Task: estimate the PBEsol result for B82 InNi2 (external pressure of 6 GPa).
Answer: average volume per atom 13.0 Å^3/atom
In the lab, InNi2 (P63/mmc) at ambient pressure shows a volume of 12.97 Å³/atom (diffraction).

Q: What does PBEsol give for Ge7Si (P3m1) (-1.5% uniaxial strain along [11-20])?
A: The average volume per atom is 22.3 Å^3/atom.

Q: What does PET-OMAD-S (machine-learned potential) give for Al2TaTi (P4/mmm, no. 123)?
A: The average volume per atom is 16.0 Å^3/atom.

Q: What does PBE+D3(BJ) give for ReSSe (P-1, no. 2) (-2% (001) biaxial strain)?
A: The average volume per atom is 18.6 Å^3/atom.

Task: estimate the PW91 result for cubic MoCaO3 (external pressure of 12 GPa).
Answer: average volume per atom 11.6 Å^3/atom
Experimentally, MoCaO3 (Pnma) at ambient pressure has a volume of 11.84 Å³/atom (diffraction).

Q: What does PBE give for Ga5AlN6 (P3m1)?
A: The average volume per atom is 11.6 Å^3/atom.

Task: estimate the SevenNet-0+D3(BJ) (machine-learned potential) result for copper(II) diselenite (C2/c, no. 15) (-1.5% (010) biaxial strain) (remark: not the ground state).
Answer: average volume per atom 13.3 Å^3/atom
Measurements on unstrained CuSe2O5 (C2/c) find a volume of 13.97 Å³/atom (292 K, diffraction).

Task: estimate the BLYP result for rock-salt titanium(III) nitride (Fm-3m, no. 225).
Answer: average volume per atom 9.9 Å^3/atom
In experiments on it, the volume is 9.49 Å³/atom (diffraction).

Q: What does PET-OMat-S (machine-learned potential) give for Co3Zr2Ba2O8 (I4/mmm, no. 139)?
A: The average volume per atom is 14.8 Å^3/atom.

Task: estimate the PBE+rVV10L result for tungstia (Pm-3m, no. 221).
Answer: average volume per atom 14.0 Å^3/atom
In the lab, WO3 (P21/c) shows a volume of 13.22 Å³/atom (diffraction).

Q: What does PBEsol give for SnTi2Sr3O9 (P4/mmm, no. 123) (ε_[001] = -2.4%, uniaxial)?
A: The average volume per atom is 12.2 Å^3/atom.

Q: What does PW91 give for rhombohedral potassium metaniobate?
A: The average volume per atom is 13.3 Å^3/atom.
In the lab, KNbO3 (P4mm) shows a volume of 12.98 Å³/atom (diffraction).

Q: What does PBE give for Ag4Zn3Sc (Im-3m, no. 229)?
A: The average volume per atom is 17.3 Å^3/atom.

Q: What does PBEsol give for iron monoboride (Pnma, no. 62) (ε_[001] = +1%, uniaxial)?
A: The average volume per atom is 7.8 Å^3/atom.
As measured, unstrained FeB (Pnma) has a volume of 8.23 Å³/atom (300 K, diffraction).

Q: What does PBE give for Al2InP3 (P3m1, no. 156)?
A: The average volume per atom is 22.6 Å^3/atom.

Q: What does MACE-MPA-0 (machine-learned potential) give for PbSiGe2 (Pmm2, no. 25)?
A: The average volume per atom is 26.5 Å^3/atom.

Q: What does PBEsol give for TiVN2 (P-6m2) (at 4 GPa)?
A: The average volume per atom is 8.7 Å^3/atom.

Q: What does PBE give for WZrAg2O6 (R-3, no. 148)?
A: The average volume per atom is 12.6 Å^3/atom.

Task: estimate the PBE result for B2 MnNi (Pm-3m, no. 221) (-2% (001) biaxial strain).
Answer: average volume per atom 12.5 Å^3/atom
Experimentally, unstrained MnNi (Pm-3m) has a volume of 13.23 Å³/atom (diffraction).

Q: What does r2SCAN give for Nb3Ru2N5 (R-3m, no. 166)?
A: The average volume per atom is 10.3 Å^3/atom.

Task: estimate the LDA result for cadmium tin nitride (R3m, no. 160).
Answer: average volume per atom 15.3 Å^3/atom

Task: estimate the rigid-ion Morse (force field) result for Nd2O3 (P-3m1) (+1.5% biaxial strain in the (0001) plane).
Answer: average volume per atom 15.8 Å^3/atom
Experimentally, unstrained Nd2O3 (P321) has a volume of 15.35 Å³/atom (diffraction).

Task: estimate the PBEsol result for CdPb4S4Se (Cm, no. 8).
Answer: average volume per atom 25.0 Å^3/atom

Q: What does PET-OMat-S (machine-learned potential) give for bismuth oxyselenide (I4/mmm, no. 139)?
A: The average volume per atom is 19.1 Å^3/atom.
When Bi2O2Se (I4/mmm) is measured, the volume is 18.49 Å³/atom (diffraction).

Q: What does PBE+D3(BJ) give for In3Se2S (Cm, no. 8)?
A: The average volume per atom is 28.3 Å^3/atom.

Task: estimate the MACE-MPA-0 (machine-learned potential) result for Ga2NAs (P3m1, no. 156).
Answer: average volume per atom 17.3 Å^3/atom

Task: estimate the rev-vdW-DF2 result for CuMg2GeO4 (Cm, no. 8).
Answer: average volume per atom 10.4 Å^3/atom

Q: What does PET-OMAD-S (machine-learned potential) give for AlBAs2 (R3m, no. 160) (ε_[0001] = +1.5%, uniaxial)?
A: The average volume per atom is 18.3 Å^3/atom.

Task: estimate the EAM (force field) result for AgW (Pmma, no. 51).
Answer: average volume per atom 17.4 Å^3/atom

Task: estimate the rSCAN result for ordered Sn0.25Si0.75 (P3m1, no. 156).
Answer: average volume per atom 23.5 Å^3/atom

Task: estimate the LDA result for Cu (Fm-3m).
Answer: average volume per atom 10.9 Å^3/atom
Experiment gives it a volume of 11.81 Å³/atom (diffraction).

Q: What does MACE-MPA-0 (machine-learned potential) give for NiPdPt2Si4 (Pm, no. 6) (-0.75% (001) biaxial strain)?
A: The average volume per atom is 14.2 Å^3/atom.